DFT results

NaAgBi2O6 (R3) by DFT-PBEsol -> crystal density 7.419 g/cm3, mean NN distance 2.167 angstrom, lattice constant a 5.656 angstrom, c 15.63 angstrom, mean separation ⟨d⟩ between silver and its 6 closest neighbors 2.389 angstrom, mean separation ⟨d⟩ between sodium and its 6 closest neighbors 2.455 angstrom
Ga2YInAl2N6 (Cm) by DFT-PBEsol -> crystal density 6.394 g/cm3, mean NN distance 2.104 angstrom, lattice constant a 16.05 angstrom, length of lattice vector b 3.098 angstrom, c 5.320 angstrom, β (conventional cell) 109.2 degrees
CeHfO4 (P4/mmm) by DFT-PBEsol -> crystal density 8.981 g/cm3, mean NN distance 2.226 angstrom, mean separation ⟨d⟩ between cerium and its 8 closest neighbors 2.304 angstrom, mean separation ⟨d⟩ between hafnium and its 8 closest neighbors 2.210 angstrom
HfSn3Ge2Si2O16 (P1) by DFT-PBEsol -> crystal density 3.963 g/cm3, mean NN distance 1.734 angstrom, lattice constant a 7.395 angstrom, length of lattice vector b 7.399 angstrom, c 9.183 angstrom, mean separation ⟨d⟩ between tin and its 4 closest neighbors 1.948 angstrom
Na12Au2CuAgO8 (Amm2) by DFT-PBE -> crystal density 3.663 g/cm3, mean NN distance 2.145 angstrom, lattice constant a 4.627 angstrom, length of lattice vector b 13.71 angstrom, c 13.85 angstrom, mean separation ⟨d⟩ between copper and its 2 closest neighbors 1.816 angstrom
ZrPtS4 (Imma) by DFT-PBE -> crystal density 5.248 g/cm3, mean NN distance 2.458 angstrom, lattice constant a 7.322 angstrom, length of lattice vector b 7.388 angstrom, c 9.699 angstrom, mean separation ⟨d⟩ between platinum and its 6 closest neighbors 2.434 angstrom
Sn2SiGeO8 (C2) by DFT-PBEsol -> crystal density 4.112 g/cm3, mean NN distance 1.750 angstrom, lattice constant a 7.004 angstrom, length of lattice vector b 7.000 angstrom, c 7.678 angstrom, β (conventional cell) 90.36 degrees
Y4BiSb3 (Pm-3m) by DFT-PBE -> crystal density 6.370 g/cm3, mean NN distance 3.118 angstrom, lattice constant a 6.235 angstrom, mean separation ⟨d⟩ between bismuth and its 6 closest neighbors 3.118 angstrom, mean separation ⟨d⟩ between antimony and its 6 closest neighbors 3.118 angstrom
HfGeSi4N8 (Pm) by DFT-PBE -> crystal density 4.690 g/cm3, mean NN distance 1.774 angstrom, lattice constant a 7.962 angstrom, length of lattice vector b 3.036 angstrom, c 7.994 angstrom, β (conventional cell) 119.4 degrees
alpha-quartz GeO2 (P3121) by DFT-PBEsol -> crystal density 4.251 g/cm3, lattice constant a 4.987 angstrom, c 5.691 angstrom; vs measured: density 4.25 g/cm³ (hexagonal, 298 K), a = 4.986, c = 5.647 Å (hexagonal)
InAlGa2As3Sb (Cm) by DFT-PBEsol -> crystal density 5.096 g/cm3, mean NN distance 2.501 angstrom, lattice constant a 13.82 angstrom, length of lattice vector b 4.168 angstrom, c 7.207 angstrom, β (conventional cell) 99.82 degrees
Na6CuAgO4 (R-3) by DFT-PBE -> crystal density 3.246 g/cm3, mean NN distance 2.119 angstrom, lattice constant a 6.841 angstrom, c 14.14 angstrom, mean separation ⟨d⟩ between copper and its 2 closest neighbors 1.818 angstrom, mean separation ⟨d⟩ between silver and its 2 closest neighbors 2.017 angstrom
HfZrW3Ti3Si8 (Pmm2) by DFT-PBE -> crystal density 7.852 g/cm3, mean NN distance 2.624 angstrom, lattice constant a 3.136 angstrom, length of lattice vector b 8.075 angstrom, c 9.934 angstrom, mean separation ⟨d⟩ between zirconium and its 12 closest neighbors 2.927 angstrom
cubic double perovskite Sr2ZnWO6 by DFT-PBEsol -> crystal density 6.913 g/cm3, mean NN distance 2.108 angstrom, lattice constant a 7.937 angstrom, mean separation ⟨d⟩ between strontium and its 12 closest neighbors 2.807 angstrom; vs measured: a = 7.956 Å (diffraction)
ordered Sn0.5SiGe1.5N4 (Pm) by DFT-r2SCAN -> crystal density 4.853 g/cm3, mean NN distance 1.787 angstrom, lattice constant a 7.971 angstrom, length of lattice vector b 3.074 angstrom, c 8.063 angstrom, β (conventional cell) 119.0 degrees
Ga6Te2SSe3 (P321) by PBE+D3(BJ) -> crystal density 5.030 g/cm3, mean NN distance 2.466 angstrom, lattice constant a 6.663 angstrom, c 16.18 angstrom, mean separation ⟨d⟩ between tellurium and its 3 closest neighbors 2.652 angstrom, mean separation ⟨d⟩ between sulfur and its 3 closest neighbors 2.358 angstrom